Computed values

Task: estimate the r2SCAN+U result for the (10-17) surface of alpha-Fe2O3 (space group R-3c).
Answer: specific surface energy 1.5 J/m2
As measured, Fe2O3 (R-3c) has a mean surface energy of 1.35 J/m² (300 K).

Task: estimate the r2SCAN+rVV10 result for bismuth orthoborate (space group #167).
Answer: volume 13 Å³/atom
In experiments on BiBO3 (P21/c), the volume is 13.07 Å³/atom (diffraction).

Q: What does r2SCAN+rVV10 give for Nb2O7Rh (space group #136) (remark: the magnetic order is undecided)?
A: The site magnetic moment (max.) is 0.47 Bohr magnetons, the μ_0M is 0.10 T, the absolute spin polarisation at the Fermi level is 82 % and the energy gain of the FM state over the most stable alternative spin configuration is 0.0 meV per magnetic atom.

Q: What does DFT-r2SCAN give for the (10-10) face of Ru3Si2V (space group #164)?
A: The specific surface energy is 2.1 J/m2.